DFT-LDA gives BaSnSeTe (Pmm2, #25) an effective mass of electrons of 0.53 m_0.

r²SCAN predicts that YZnSn2 (P4/nmm, #129) (-0.5% biaxial strain in the (001) plane) (remark: without LO-TO splitting) has a top zone-centre optical mode of 184 1/cm.

r²SCAN gives Hg5S2Te3 (Imm2, #44) (on the lattice of Cd5S2Te3) a mean nearest-neighbor separation of 2.668 Å and a mean distance between the mercury site and the 4 closest atoms of 2.726 Å.

HISS+SOC gives La2GaSi3 (Pmm2, #25) (remark: doubtful: differences from other cells or methods may come from unequal k-meshes, smearings or other settings) a density of electronic states g(E) within roughly 0.2 eV on either side of the Fermi level of 0.382 states/eV per atom.

HSE gives Ge2Si (P3m1) a calculated direct band gap of 1.533 eV.

GGA-PBEsol predicts that ZnNi2Si2 (I4/mmm, #139) has a lowest Γ-point phonon frequency excluding acoustic modes (imaginary reported as negative) of -56.57 1/cm.

GGA-PBEsol predicts that LaTeO (I4/mmm, #139) (remark: doubtful: the gap is so narrow that the bands may be inverted) has an orientationally averaged effective hole mass (harmonic average) of 0.438 m_0.

HSE gives Ba3Sr2SnS6 (C2, #5) (remark: doubtful) an effective mass of electrons of 0.46 m_0.

PET-OMat-S (machine-learned potential) gives Ba2CrSbO6 (Fm-3m) (-0.75% biaxial strain in the (111) plane) a lowest Γ-point phonon frequency excluding acoustic modes (imaginary reported as negative) of 123.2 1/cm.

SOGGA gives Ga2Al4P3Sb3 (P-4m2, #115) a volume per atom of 24 Å³ per atom.

PBEsol+SOC predicts that Ti4NiAg (P4/mmm, #123) has a calculated band gap of 0.0 eV.

GGA-PBEsol predicts that TiTa2Si2 (P4/mbm, #127) has a ΔEf of -0.7 eV/atom.

r²SCAN predicts that Ca2MgTeO6 (C2/m) has a volume per atom of 12 Å³ per atom.

r2SCAN+SOC predicts that YZrAg2 (Amm2, #38) has a density of electronic states g(E) within roughly 0.2 eV on either side of the Fermi level of 1.184 states/eV per atom and an avg. Fermi velocity vF of 2.048 10⁵ m/s.

GGA-PBEsol gives ReSTe (F-43m, #216) a volume per atom of 21 Å³ per atom. In the lab, it shows a volume of 21.19 Å³/atom (diffraction).

SOGGA predicts that YPd2Sn (Fm-3m, #225) (at 10 GPa) has a volume per atom of 17 Å³ per atom. In the lab, YPd2Sn (Fm-3m) at ambient pressure shows a volume of 18.81 Å³/atom (diffraction).

SevenNet-0 (machine-learned potential) predicts that PtPd3Mn4 (I4/mmm, #139) (-1.2% uniaxial strain along [100]) has a largest normal-mode wavenumber at the simulation cell's Brillouin-zone center of 215.9 1/cm, a strain energy per atom of 0.348 meV/atom and a uniaxial stress (tension positive) of -0.643 GPa.

GGA-PBEsol predicts that Sr3W2O9 (R-3m, #166) has an average electronic part of the relative permittivity of 4.895, a direction-averaged n(0) of 2.212 and a linear birefringence (e-ray index minus o-ray index) of -0.124.

r2SCAN+rVV10 predicts that Ni2MnCu (C2/c, #15) (remark: not the ground state; doubtful: it includes the strain energy of another functional's geometry) has a ΔEf of -0.1 eV/atom.

LAK predicts that Hf2GaN (P6_3/mmc, #194) (+1% uniaxial strain along [1-100]) has a density of electronic states g(E) within roughly 0.2 eV on either side of the Fermi level of 0.288 states/eV per atom.

sX-LDA gives hafnium diselenide (HfSe2) (R-3m, #166) a calculated direct band gap of 1.756 eV. In experiments on HfSe2 (1T, P-3m1), the smallest direct gap is 2.02 eV (reflectivity).

mBJ gives Mg2Hg2TeSe3 (Fmm2, #42) an effective mass of electrons of 0.17 m_0.

BLYP+SOC gives Sr2NiO2F2 (I4/mmm, #139) a net magnetic moment μ of 0.1 μB/atom.

HSE gives HfPtAg (I4mm) a density of electronic states g(E) within roughly 0.2 eV on either side of the Fermi level of 0.257 states/eV per atom, an avg. Fermi velocity vF of 7.181 10⁵ m/s, an arithmetic mean of the Voigt and Reuss shear moduli of 68.02 GPa, a modulus of elasticity (Hill average) of 178.4 GPa, a C11 of 221.8 GPa and a C12 of 163.6 GPa.

r²SCAN predicts that ScAgF4 (P4/mmm, #123) (remark: without LO-TO splitting) has a top zone-centre optical mode of 465 1/cm.

MACE-MPA-0 (machine-learned potential) gives TiZn2Si (P4/mmm, #123) (-1% biaxial strain in the (001) plane) a volume per atom of 14 Å³ per atom.

r²SCAN gives barium zirconate (BaZrO3) (I4/mcm, #140) (-3% biaxial strain in the (001) plane) a volume per atom of 14 Å³ per atom. As measured, unstrained BaZrO3 (Pm-3m) has a volume of 14.73 Å³/atom (diffraction).

HSE gives Cu2Te2S (C2/m, #12) (-1.5% biaxial strain in the (001) plane) a calculated band gap of 0.0 eV.

r2SCAN-L predicts that RhPt2Si (C2/m, #12) (remark: doubtful: it includes the strain energy of another functional's geometry) has a ΔEf of -0.4 eV/atom.

rev-vdW-DF2 gives Hf3Ni (P4/mmm, #123) a volume per atom of 19 Å³ per atom.

r²SCAN gives MgCd2O3 (P-3m1, #164) (-0.75% biaxial strain in the (0001) plane) (remark: without LO-TO splitting) a top zone-centre optical mode of 529 1/cm.

HISS gives SrRuO4F (C2/m, #12) (on the lattice of CaRuO4F) a net magnetic moment μ of 0.1 μB/atom.